Computed values

B2 AlIr (space group Pm-3m), r²SCAN-relaxed geometry / RPA / formation energy from the elements -0.99 eV/atom; vs lab value: formation enthalpy -185.5 kJ/mol (powder, direct synthesis calorimetry)
SrHfO3 (space group Pnma) / BLYP / atomic volume 14.3 Å³/atom
GdIr2 (space group Fd-3m) / r2SCAN+rVV10, corrected for spin-orbit coupling / formation energy from the elements -0.83 eV/atom; vs lab value: formation enthalpy -210 kJ/mol (powder, direct synthesis calorimetry)
monoclinic NiSO4·H2O (space group C2/c) / vdW-DF2 / computed minimum direct band gap 1.72 eV
ilmenite-type TiCoO3 / GGA-PBEsol (remark: the same as without the splitting, since it is a metal in PBEsol) / highest Γ-point phonon frequency including LO-TO splitting 647 1/cm
orthorhombic FeLa4Sb2Se10 (space group Pbcm) / r2SCAN+D3 (remark: D3 may have made this false) / a 15.605 angstrom / b 7.924 angstrom / unit cell dimension c 13.844 angstrom; vs lab value: a = 15.596, b = 7.869, c = 13.96 Å (293 K, diffraction, on the paper's own axes)
SiS2-type BeBr2 / DFT-LDA / formation energy from the elements -0.99 eV/atom; vs lab value: formation enthalpy -353.5 kJ/mol, or -1.221 eV/atom (298.15 K)
monoclinic GdK3F6 (space group P21/c) / RPBE / computed VBM–CBM gap 4.55 eV
cubic Ti2Yb2O7 (space group Fd-3m) / optB86b-vdW / atomic volume 11.6 Å³/atom; vs lab value: volume 11.68 Å³/atom (diffraction)
zinc-blende ZnTe / optB86b-vdW / c33 65.6 GPa / c44 30.0 GPa / c66 30.0 GPa; vs lab value: C44 31.15 GPa (cubic, single crystal, 298 K)
Bi2Ga4O9 (space group Pbam) / rVV10 / c33 192 GPa / c44 57.7 GPa / c66 66.2 GPa
monoclinic InBr3 (space group C2/m) / PBE+D3 / atomic volume 31.5 Å³/atom; vs lab value: volume 30.33 Å³/atom (diffraction)
orthorhombic MgCs2Ge3Se8 (space group P212121) / r2SCAN+D4 / formation energy from the elements -0.84 eV/atom
defect chalcopyrite In2HgSe4 / B3LYP / computed minimum direct band gap 1.64 eV; vs lab value: band gap 1.45 eV
skutterudite CoAs3 / B3LYP / a 8.326 angstrom; vs lab value: a = 8.2 Å (skutterudite)
orthorhombic ScSI (space group Pmmn) / r2SCAN0 / computed minimum direct band gap 3.83 eV